First-principles data

We ran r²SCAN+rVV10 on NaBiTe2 (space group R-3m) and found that its E_f is -0.64 eV/atom.
When C12A7 electride (Al7Ca6O16) is calculated with r²SCAN+rVV10, the V/N is 14.8 Å^3/atom. When it is measured, the volume is 14.79 Å³/atom (diffraction).
When ZnBe2S3 (space group Fdd2) is calculated with r²SCAN, of the electrons alone, at long wavelengths, the Δn is 0.014 and the refractive index n is 2.267.
We ran r2SCAN on AlCMo2 MAX phase and found that its net magnetization is 0.00 Bohr magnetons per atom.
We ran r2SCAN on Be2PbSiP4 (space group I-4) and found that its bulk modulus K is 83 GPa.
When orthorhombic Ge2NiY3 (space group No. 62) is calculated with PBEsol, the crystal density is 6.03 g/cm³, the E_hull (compound itself excluded from the hull) is -13 meV per atom and the total DOS at the Fermi energy is 0.72 per eV per atom.
We ran r²SCAN+U on tetragonal CaMg30O32V (space group No. 123) (remark: the magnetic order is undecided) and found that its maximum atomic magnetic moment μ_max is 2.22 μ_B, its spontaneous magnetization is 0.06 T and its energy of the lowest non-ferromagnetic order relative to the ferromagnetic state is 0.0 meV per magnetic atom.
We ran PBEsol, with HSE06's band energies on rhombohedral Au3P2Rb3 (space group No. 166) and found that its p-type weighted mobility μ_p(m_d*/m_0)^(3/2) is 33 cm2/V·s and its basal-plane hole mobility (tetragonal, trigonal or hexagonal crystal) is 9 cm2/V·s.
When triclinic Ho4O12Zr3 (space group No. 2) is calculated with HSE06 (remark: 4f levels left out), the calculated electronic band gap is 5.85 eV.
When CaSiTeO6 (space group P312) (temperature: 300) is calculated with Boltzmann equation in PET-MAD, on a structure that the potential relaxed and DFT didn't, the average phonon thermal conductivity at 300 K from Boltzmann transport with an ML potential is 14.04 W/(m·K), the lattice thermal conductivity along the most conductive direction at 300 K from the Boltzmann transport equation with a machine-learned potential is 17.81 W/(m·K), the smallest principal value of the MLIP-based BTE lattice thermal conductivity tensor at 300 K is 6.51 W/(m·K), the max/min LTC anisotropy at 300 K (MLIP-BTE) is 2.74, the average isotopically pure lattice thermal conductivity at 300 K (BTE, machine-learning potential) is 14.37 W/(m·K) and the mean ratio of phonon linewidth to phonon frequency at 300 K from the Boltzmann equation with MLIP force constants is 0.80 %.
When triclinic O6SbTaTi (space group No. 2) is calculated with r2SCAN, the V/N is 12.3 Å^3/atom.
We ran PBEsol, on the structure from r²SCAN on monoclinic CuMnO2 and found that its ε_∞ (PBEsol) is 10.98.
When tetragonal AgGaTe3Zn (space group No. 122) (temperature: 300) is calculated with r²SCAN+rVV10, the largest principal value of the r2SCAN BTE lattice thermal conductivity tensor at 300 K is 2.70 W/(m·K), the directionally averaged lattice thermal conductivity κ_l at 300 K for a monoisotopic composition (Peierls–Boltzmann equation, r2SCAN) is 2.51 W/(m·K), the four-phonon scattering fraction for heat-carrying modes at 300 K from the Boltzmann transport equation with r2SCAN is 21.1 %, the thermal-conductivity-weighted median phonon mean free path at 300 K from r2SCAN BTE calculations is 121.8 nm, the BTE-calculated LTC along the a axis at 300 K using r2SCAN is 2.70 W/(m·K) and the b-axis κ_l at T = 300 K obtained by solving the BTE with the r²SCAN functional is 2.70 W/(m·K).
We ran r²SCAN+rVV10 on the (100) surface of B20 RuGe (space group P213) and found that its surface energy per unit area is 2.09 J/m^2.
When tetragonal Ba2HfO4 (space group No. 139) is calculated with HSE06, the HSE06 lattice thermal conductivity along the most conductive direction at 300 K is 4.13 W/(m·K).
We ran Boltzmann equation in the hybrid HSE06 on Cu2HgGeTe2Se2 (space group C2) and found that its off-diagonal fraction κ_OD/κ_L at 300 K from phonon Boltzmann transport at the HSE06 level is 4.48 % and its mean relative phonon linewidth at 300 K (BTE, HSE06) is 3.33 %.
When orthorhombic GaLaOSe2 (space group No. 29) is calculated with r2SCAN, the largest principal value of the r2SCAN BTE lattice thermal conductivity tensor at 300 K is 5.24 W/(m·K).
When beta-quartz O2Si is calculated with r2SCAN, the crystal density is 2.44 g/cm³, the E_hull (compound itself excluded from the hull) is 11 meV per atom and the E_coh is 6.43 eV/atom. In the lab, it shows a density of 2.53 g/cm³ (β-quartz, high-temperature form) and a cohesive energy of 1859 kJ/mol (β-quartz, 873 K, enthalpy of atomisation from thermochemical data).
When tetragonal Al2AsSb (space group No. 115) is calculated with HSEsol, the calculated electronic band gap is 1.28 eV.
When monoclinic Au3In4K (space group No. 12) is calculated with r2SCAN, the net magnetization is 0.00 Bohr magnetons per atom.
We ran r2SCAN on rhombohedral Li3LuO3 (space group No. 148) and found that its largest principal value of the r2SCAN BTE lattice thermal conductivity tensor at 300 K is 4.77 W/(m·K).
When trigonal GaGeO3 (space group No. 162) (temperature: 300) is calculated with Boltzmann equation in the hybrid HSE06, the direction-averaged lattice thermal conductivity κ_lat at 300 K from the HSE06 phonon BTE is 37.37 W/(m·K), the κ_L along the lowest-κ_L direction (HSE06, 300 K) is 23.7 W/(m·K), the κ_ph anisotropy ratio (max/min, 300 K, HSE06-BTE) is 1.87, the mean relative phonon linewidth at 300 K (BTE, HSE06) is 0.96 % and the off-diagonal fraction κ_OD/κ_L at 300 K from phonon Boltzmann transport at the HSE06 level is 0.98 %.
When tetragonal IrLa5S4 (space group No. 139) is calculated with G0W0@r²SCAN, the G0W0 quasiparticle lifetime of electrons 2 eV above the Fermi level is 6.2 fs, the λ_IMFP of electrons at an energy of 2 eV (G0W0) is 0.3 nm, the λ_IMFP of electrons at an energy of 5 eV (G0W0) is 0.5 nm, the G0W0 hole lifetime at 2 eV is 8.2 fs and the hot-hole inelastic mean free path λ_h at 2 eV from one-shot GW is 3.28 nm.
When Cu2BeSiTe4 (space group I-4) is calculated with HSE06, the calculated minimum direct band gap is 1.71 eV.
We ran HSE06+D3 on chalcopyrite AsGa2P and found that its calculated minimum direct band gap is 2.07 eV, its crystal density is 4.89 g/cm³ and its E_hull (compound itself excluded from the hull) is 5 meV per atom. As measured, GaP0.5As0.5 (alloy, F-43m) has a smallest direct gap of 2.04 eV (polycrystal, 1e+17 carriers per cm³, 300 K, electroreflectance).
We ran r²SCAN+rVV10 on rhombohedral AsCa2Cl (space group No. 166) and found that its E_f is -1.95 eV/atom.
When monoclinic BiTe2 (space group No. 12) is calculated with r²SCAN+rVV10, the calculated electronic band gap is 0.06 eV.
When tetragonal Al2AsBi (space group No. 122) (temperature: 300, mass of: Bi, mass: 121.8) is calculated with Boltzmann equation in r²SCAN+rVV10, with Bi's mass set to 121.8, the average lattice thermal conductivity at 300 K (BTE, r2SCAN) with the atomic mass of one element changed is 27.82 W/(m·K), the maximum directional κ_L at 300 K from the r2SCAN phonon Boltzmann transport equation with one element's mass modified is 29.04 W/(m·K), the lattice thermal conductivity along the least conductive direction at 300 K (BTE, r2SCAN, one element's atomic mass modified) is 25.38 W/(m·K), the lattice thermal conductivity anisotropy κ_max/κ_min at 300 K with one element's mass changed (BTE, r2SCAN) is 1.14, the orientationally averaged lattice thermal conductivity κ_l at 300 K with monoisotopic elements and mass substitution on one species (Peierls–Boltzmann equation, r2SCAN) is 27.82 W/(m·K) and the average phonon linewidth-to-frequency ratio at 300 K from the r2SCAN Boltzmann transport equation with the mass of one element modified is 0.32 %.
We ran r2SCAN on orthorhombic Ag2PdS (space group No. 63) and found that its net magnetization is 0.00 Bohr magnetons per atom.
We ran r²SCAN+U on monoclinic CaFeLaO6Ta (space group No. 7) and found that its E_f is -3.16 eV/atom.
When YMnSi (space group Pnma) is calculated with r2SCAN, the bulk modulus K is 84 GPa.
We ran r2SCAN on a tetragonal La2Pt4Si3Zn(100) slab (space group No. 115) and found that its surface energy per unit area is 1.28 J/m^2.